DFT results

Crystal; Space group; Case; experiment; Functional; Remark; Result
Ti2SiC; No. 123; +1% strain along the [100] axis, no transverse cell relaxation; -; HSE06; without LO-TO splitting; maximum zone-center phonon frequency (no LO-TO splitting) 550 1/cm
InAl2As3; Imm2; -1.2% biaxial strain in the (001) plane; -; GGA-PBEsol; without LO-TO splitting; maximum zone-center phonon frequency (no LO-TO splitting) 357 1/cm
fluorite ceria; -; (001) in-plane biaxial strain of -2.4%; unstrained CeO2 (Fm-3m): volume = 13.19 Å³/atom (295 K, diffraction); GGA-PBEsol; -; atomic volume 12.7 Å³/atom
half-Heusler HfPdSn; -; (111) in-plane biaxial strain of -2.4%; -; r²SCAN; -; "E_strained − E_unstrained 20.75 meV per atom; mean biaxial stress (tension positive) -6.758 GPa"
ordered Ba0.5Sr0.25Ca0.25; No. 99; -; -; AM05; -; ρλ along the c-axis 35.07 10⁻¹⁶ Ω m²
ordered HgSn0.5Si0.5As2; No. 82; -; -; GGA-PBEsol; -; "Hill-averaged shear modulus GH 26.79 GPa; Young's modulus (Voigt–Reuss–Hill average) 70.02 GPa; elastic stiffness c11 85.26 GPa; elastic stiffness c12 47.88 GPa; elastic stiffness c13 49.54 GPa; elastic stiffness c33 80.10 GPa"
SrInGaSnO6; R3; -; -; MACE-MPA-0 (machine-learned potential); -; "elastic stiffness c44 42.97 GPa; Poisson's ratio νH in the Hill approximation 0.329; polycrystalline longitudinal sound velocity 5.549 km/s; transverse elastic wave velocity in the polycrystal 2.803 km/s; Debye temperature derived from elastic moduli 396.6 K"
W2CSe2; No. 166; -; -; r2SCAN+D3(BJ); without LO-TO splitting; maximum zone-center phonon frequency (no LO-TO splitting) 652 1/cm
Mn5Fe3N2; No. 139; -; -; GGA-PBEsol; doubtful; bulk elastic modulus 245 GPa
BaRh2In; No. 166; -; -; PET-OMAD-S (machine-learned potential); -; bulk elastic modulus 65 GPa
β-selenium dioxide; No. 26; -; -; rVV10; without LO-TO splitting; maximum zone-center phonon frequency (no LO-TO splitting) 856 1/cm
Sr2ZrPbO6; No. 146; -; -; GGA-PBEsol; -; ΔEf -2.58 eV per atom
TlLiCu2Br4; No. 23; -; -; PET-OMAD-S (machine-learned potential); -; minimum optical phonon frequency ω_min at the Γ point (imaginary modes negative) 15.24 1/cm
KGdTe2; No. 166; uniaxial [0001] strain of -0.8%; -; r2SCAN0; -; magnetic moment per atom 1.75 μB per atom
cubic BaFeO3; No. 221; 6 GPa; BaFeO3 (cubic perovskite, Pm-3m) at ambient pressure: saturation moment per atom = 0.7 μB (powder, in a saturating field, magnetisation); WC; -; magnetic moment per atom 0.70 μB per atom
Ruddlesden-Popper K3Zn2F7; -; (100) in-plane biaxial strain of +0.8%; -; PET-MAD-S 1.6 (machine-learned potential); -; "E_strained − E_unstrained 0.664 meV per atom; mean biaxial stress (tension positive) 0.928 GPa"